First-principles data

compound & space group & case & functional & remark & calculated lowest direct bandgap [eV] & measured \\
\hline
SnMgO2 & P4mm & at 6 GPa & PBE+D3(BJ) & - & 1.537 & - \\
baddeleyite-type TiO2 & - & - & r2SCAN & - & 2.711 & TiO2 (anatase, I41/amd): smallest direct gap = 3.5 eV \\
cinnabar HgTe & - & +1% biaxial strain parallel to (0001) & GW (G0W0 from PBE) & - & 1.344 & unstrained HgTe (F-43m): band gap = 0.0 eV (300 K) \\
trigonal MoSSe & P-3m1, no. 164 & -4.5% biaxial strain parallel to (0001) & HSE06@PBE & - & 2.087 & - \\
MgZn5O6 & Cm & - & rSCAN & - & 1.532 & - \\
rhombohedral InAl4N5 & R-3m, no. 166 & ε_biax = -2.25% in the (0001) plane, all other strains zero & AM05 & - & 3.314 & Al0.8In0.2N (alloy, P63mc): band gap = 4.24 eV (film, along c, 300 K, spectroscopic ellipsometry) \\
orthorhombic HfZrS4 & Pmmn, no. 59 & - & PBEsol & - & 0.705 & - \\
monoclinic Sr2AlTaO6 & C2/m, no. 12 & uniaxial strain ∥ [010]: +3%, transverse dimensions constant & PBE & - & 3.596 & - \\
trigonal InGaAlN3 & P3m1, no. 156 & -0.75% biaxial strain parallel to (11-20) & PBEsol & - & 1.825 & - \\
GaNbC2 & P63mc & - & PBE & - & 0.596 & - \\
orthorhombic SnGeO4 & Pmn2_1, no. 31 & uniaxial strain ε = +2% along [100] & PBE0@PBE & - & 3.370 & - \\
Bi3SbTe6 & - & two-dimensional crystal & r2SCAN & - & 1.328 & - \\
tetragonal ScGaN2 & P4/mmm, no. 123 & uniaxial strain ∥ [110]: +1.6%, transverse dimensions constant & HSE03 & - & 0.862 & - \\
Ba2AgSb & Fm-3m & +1% biaxial strain in the (110) plane & PBE+D3(BJ) & doubtful: the gap is so narrow that the bands may be crossed or inverted & 0.556 & - \\
tetragonal Pb2InNbO6 & P4/mmm, no. 123 & - & LDA & - & 1.605 & - \\
SnBrI & - & two-dimensional crystal, at the lattice parameters of PbBrI & PBE & - & 2.620 & - \\